HSE06@PBE gives Rb substituting for K (site 4 of 4) in K6Cl5Br (space group P2/m) (1-in-12 replacement) a calculated widest gap near the Fermi level of 5.803 eV and a calculated gap between filled and empty levels of 5.803 eV.

HSEsol predicts that c-BN has a calculated widest gap near the Fermi level of 5.695 eV and a calculated gap between filled and empty levels of 5.695 eV. When it is measured, the band gap is 6.4 eV (cubic).

HSE06 gives a neutral Ga vacancy defect (Vac_Ga) (site 2 of 2) in rhombohedral Lu3GaO6 (space group #148) (40-atom cell) a calculated widest gap near the Fermi level of 4.724 eV, a calculated gap between filled and empty levels of 0.000 eV, a net spin moment of the cell of 3 μB and a largest spin moment on one atom of 0.374 μB.

AM05 predicts that hexagonal TiSiC2 (space group #186) has a calculated widest gap near the Fermi level of 0.953 eV and a calculated gap between filled and empty levels of 0.953 eV.

LDA gives neutral Li at an interstitial site (Li_i) in alpha-cristobalite-like CO2 (24-atom cell) a calculated widest gap near the Fermi level of 2.966 eV and a calculated gap between filled and empty levels of 0.000 eV.

HSE06+D3(BJ) gives rhombohedral InAlS3 (space group #148) a calculated widest gap near the Fermi level of 2.242 eV and a calculated gap between filled and empty levels of 2.242 eV.

LDA gives Al3PAs2 (space group P3m1) a calculated widest gap near the Fermi level of 1.184 eV and a calculated gap between filled and empty levels of 1.184 eV.

TPSS predicts that a Li atom occupying a Na lattice site (Li_Na) in tetragonal NaLaTi2O6 (space group #121) (1 in 4) has a calculated widest gap near the Fermi level of 2.167 eV and a calculated gap between filled and empty levels of 2.167 eV.

HSE06@PBE predicts that orthorhombic RbKAl2F8 (space group #65) has a calculated widest gap near the Fermi level of 9.406 eV and a calculated gap between filled and empty levels of 9.406 eV.

PBEsol predicts that neutral Li at an interstitial site (Li_i) in cubic AlIn3P4 (space group #215) (32-atom cell) has a calculated widest gap near the Fermi level of 1.213 eV and a calculated gap between filled and empty levels of 0.000 eV. Experimentally, AlIn3P4 (alloy, P63mc) has a band gap of 2.05 eV (nanostructure, 300 K, cathodoluminescence).

LAK gives MgCdSn2O6 (space group R3) a calculated widest gap near the Fermi level of 2.402 eV and a calculated gap between filled and empty levels of 2.402 eV.

GFN1-xTB (tight binding) predicts that P substituting for C (site 1 of 6) in SnSi5C6 (space group P3m1) (1 in 18) has a calculated widest gap near the Fermi level of 1.229 eV and a calculated gap between filled and empty levels of 0.000 eV.

PBEsol predicts that a Ga atom occupying a Si lattice site (Ga_Si) in willemite-II Si3N4 (1 in 12) has a calculated widest gap near the Fermi level of 3.889 eV and a calculated gap between filled and empty levels of 0.000 eV. Experiment gives undoped Si3N4 (amorphous) a band gap of 5.0 eV (298 K).

LDA gives GaAl5N6 (space group Cm) a calculated widest gap near the Fermi level of 3.909 eV and a calculated gap between filled and empty levels of 3.909 eV.

PBE predicts that a neutral Se vacancy defect (Vac_Se) (site 2 of 2) in tetragonal KNaLi2Se2 (space group #99) (24-atom cell) has a calculated widest gap near the Fermi level of 1.125 eV and a calculated gap between filled and empty levels of 0.546 eV.

PBEsol predicts that tetragonal MgScSe2I (space group #119) has a calculated widest gap near the Fermi level of 1.706 eV and a calculated gap between filled and empty levels of 1.706 eV.

HSE06 gives B4 MgO a calculated widest gap near the Fermi level of 5.175 eV and a calculated gap between filled and empty levels of 5.175 eV. Measurements on MgO (phase not stated) find a band gap of 7.8 eV (bulk value, approximate).

PBEsol predicts that tetragonal HfSi5N8 (space group #82) has a calculated widest gap near the Fermi level of 3.344 eV and a calculated gap between filled and empty levels of 3.344 eV.

PBE+D3(BJ) gives rhombohedral Bi2Te3 (space group #166) (under -2.25% of biaxial strain in the (0001) plane) a calculated widest gap near the Fermi level of 0.370 eV and a calculated gap between filled and empty levels of 0.370 eV. In the lab, unstrained Bi2Te3 (rhombohedral tetradymite, R-3m) shows a band gap of 0.13 eV (earlier experiments).

PBEsol gives a Sb atom occupying a Se lattice site (Sb_Se) in tetragonal Mg3SSe2 (space group #119) (25% Sb) a calculated widest gap near the Fermi level of 1.205 eV and a calculated gap between filled and empty levels of 0.000 eV.

PBEsol predicts that MgZnSiO4 (space group I212121) has a calculated widest gap near the Fermi level of 3.385 eV and a calculated gap between filled and empty levels of 3.385 eV.

PBEsol predicts that a neutral O vacancy defect (Vac_O) in monoclinic La2O2Se (space group #12) (under +1% of biaxial strain in the (10-10) plane, 30-atom cell) has a calculated widest gap near the Fermi level of 1.647 eV and a calculated gap between filled and empty levels of 0.291 eV.

HSE06 gives alpha-TeO2 a calculated widest gap near the Fermi level of 3.967 eV and a calculated gap between filled and empty levels of 3.967 eV. In experiments on it, the optical gap is 3.75 eV (α).

LDA gives a Cd atom occupying a Na lattice site (Cd_Na) in rhombohedral NaNbO3 (space group #161) (1 in 8) a calculated widest gap near the Fermi level of 2.363 eV and a calculated gap between filled and empty levels of 0.000 eV. Experimentally, undoped NaNbO3 (Pbcm) has a band gap of 3.4 eV (approximate typical value).